DFT results

| crystal | space group | case | theory | result | experiment |
|---|---|---|---|---|---|
| Mg2BeF6 | P-31m, trigonal | - | r2SCAN0 | theoretical bandgap 11.3 eV | - |
| Rb2AgAlC6 | Pmm2, orthorhombic | - | DD-RSH-CAM with spin-orbit coupling | theoretical DD-RSH-CAM Eg(min. direct) − Eg(fundamental) 0.00 eV | - |
| LiScZr2S6 | P-31m, trigonal | - | r2SCAN+rVV10 | total magnetic moment per atom 0.0 Bohr magnetons per atom | - |
| ordered Cs0.25K0.75F | I-43m, cubic | - | HSE06 hybrid DFT | theoretical bandgap 7.7 eV | - |
| MoFe4Al8 | I4/mmm, tetragonal | - | r2SCAN meta-GGA | largest site-resolved magnetic moment 1.86 Bohr magnetons; magnetization 0.40 T; Fermi-level spin polarization magnitude 1 %; min(E_non-FM) − EFM 21.6 meV per magnetic atom | - |
| Cr3WO8 | Cmmm | - | r2SCAN+U | theoretical bandgap 0.0 eV | - |
| Dy4Ir7Sn6 | R-3m, rhombohedral | - | r2SCAN meta-GGA | density 12.85 g/cc; energy above the convex hull of competing phases 108 meV per atom; DOS at the Fermi level 0.28 per eV per atom | - |
| CsSrLuCl6 | P312 | - | DFT (PBE) | theoretical bandgap 5.5 eV | - |
| CsPbSn | I-4, tetragonal | - | r2SCAN meta-GGA | formation enthalpy -0.3 eV atom⁻¹ | - |
| NaMgH3 | Pm-3m | - | r2SCAN meta-GGA | cell volume per atom 11 A^3/atom | NaMgH3 (Pnma): volume = 11.39 Å³/atom (diffraction) |
| CuSe2Cl | I212121, orthorhombic | - | r2SCAN+rVV10 | formation enthalpy -0.4 eV atom⁻¹ | - |
| LuAc3Te6 | R-3c, rhombohedral | - | HSE06 hybrid DFT | theoretical Eg^dir 1.68 eV | - |
| ordered K0.5Na0.5F | P4/nmm, tetragonal | - | r2SCAN0 | theoretical Eg^dir 8.88 eV; density 2.50 g/cc; energy above the convex hull of competing phases 91 meV per atom | - |
| LiSc2Cl6 | P42/mnm, tetragonal | - | r2SCAN meta-GGA | theoretical bandgap 0.6 eV | - |
| LuSeF | P63/mmc, hexagonal | - | r2SCAN meta-GGA | density 7.49 g/cc; energy above the convex hull of competing phases 45 meV per atom; cohesive energy of the solid 5.65 eV atom⁻¹ | - |
| Rh2UO6 | P42/mnm | - | r2SCAN meta-GGA | cell volume per atom 12 A^3/atom | - |
| Li2Mn3O4 | R-3m, rhombohedral | - | r2SCAN meta-GGA | cell volume per atom 10 A^3/atom | - |
| LiFe2O3 | P21 | - | r2SCAN meta-GGA | largest site-resolved magnetic moment 3.41 Bohr magnetons; magnetization 0.00 T; min(E_non-FM) − EFM -219 meV per magnetic atom | - |
| LuCo2B6 | Immm, orthorhombic | compare: mixture | PBE against the same mixture | ΔE_PBE vs. competing-phase mixture 48 meV per atom | - |
| NaGdF4 | P3 | - | DFT (PBE) | formation enthalpy -3.6 eV atom⁻¹ | NaGdF4 (alloy, P-6): formation enthalpy = -2306 kJ/mol (298 K, oxide melt solution calorimetry) |
| LiVF3 | R-3, rhombohedral | - | r2SCAN+U | density 3.54 g/cc; energy above the convex hull of competing phases 35 meV per atom | - |
| Na3AsF6 | C2/m | - | r2SCAN meta-GGA | high-frequency dielectric constant 1.99; lowest zone-centre optical mode frequency 34 cm⁻¹; highest zone-centre vibrational frequency including the LO shift 700 cm⁻¹ | - |
| FeScTiS4 | Imma, orthorhombic | - | r2SCAN meta-GGA | density 3.36 g/cc; energy above the convex hull of competing phases 39 meV per atom; cohesive energy of the solid 5.09 eV atom⁻¹; DOS at the Fermi level 0.25 per eV per atom | - |
| CsHg | P-1, triclinic | - | DFT (PBE) | density 5.26 g/cc; energy above the convex hull of competing phases -36 meV per atom; cohesive energy of the solid 0.69 eV atom⁻¹; DOS at the Fermi level 0.65 per eV per atom | density = 5.91 g/cm³ (KHg type, triclinic) |